Computed values

CoNi2Al (No. 166); PET-OMat-S (machine-learned potential); cell volume per atom 11.6 A^3/atom
In2GaAsSb2 (No. 115), at 6 gigapascals; DFT (LDA); cell volume per atom 27.1 A^3/atom
LuMo5 (No. 123), -1% [100] uniaxial strain; HSE12+SOC; cell volume per atom 16.7 A^3/atom
Mg2Si2GeO8 (No. 5); DFT-r2SCAN; cell volume per atom 9.4 A^3/atom
lonsdaleite germanium, -2% [1-100] uniaxial strain; optB88-vdW; cell volume per atom 24.0 A^3/atom; vs lab value: unstrained Ge (Fd-3m): volume 22.64 Å³/atom (298 K, diffraction)
W4Nb3Mo (No. 8), under biaxial strain of -0.75% in the (001) plane; DFT-PBEsol; cell volume per atom 16.1 A^3/atom
CaLaAuCu (No. 156); PET-OMat-S (machine-learned potential); cell volume per atom 27.0 A^3/atom
CuIn2 (No. 225); DFT (LDA); cell volume per atom 19.6 A^3/atom
TaVGa (Imma), -0.5% biaxial strain in the (100) plane; MACE-MPA-0 (machine-learned potential); cell volume per atom 15.2 A^3/atom
MgRuO4 (No. 30); MACE-MPA-0 (machine-learned potential); cell volume per atom 11.1 A^3/atom
copper germanium telluride (Cu2GeTe3) (No. 44), under biaxial strain of +2% in the (010) plane; PET-MAD-S 1.6 (machine-learned potential); cell volume per atom 27.6 A^3/atom
ordered In0.25Al0.75Sb (No. 121), under biaxial strain of -2% in the (100) plane; DFT-PBEsol; cell volume per atom 29.8 A^3/atom
Hg2Al (No. 65); DFT (LDA); cell volume per atom 20.5 A^3/atom
KHO (No. 36); DFT-PBEsol; cell volume per atom 13.2 A^3/atom; vs lab value: KHO (P21/c): volume 14.04 Å³/atom (diffraction)
In2Al2SbAs3 (No. 115), -0.75% [001] uniaxial strain; r2SCAN+SOC; cell volume per atom 26.9 A^3/atom
YInN2 (No. 31); DFT-PBEsol; cell volume per atom 16.6 A^3/atom
La2PdZnAs2O2 (P-4m2); DFT-PBEsol; cell volume per atom 18.1 A^3/atom
FePtRhGe (F-43m); DFT-PBEsol; cell volume per atom 13.8 A^3/atom
Ti2TaC3 (No. 71); rMS-RPBEl; cell volume per atom 10.5 A^3/atom
RbKCa2Sb2 (No. 99); PET-OMat-S (machine-learned potential); cell volume per atom 40.7 A^3/atom
La2BiO2 (No. 139); DFT-HSE06; cell volume per atom 23.6 A^3/atom
In2AlGa3As4Sb2 (No. 8); DFT (LDA); cell volume per atom 26.0 A^3/atom
HfNb2S6 (P-31m); rVV10; cell volume per atom 20.7 A^3/atom
ZrNbVW (No. 216); r2SCAN+D3(BJ); cell volume per atom 16.8 A^3/atom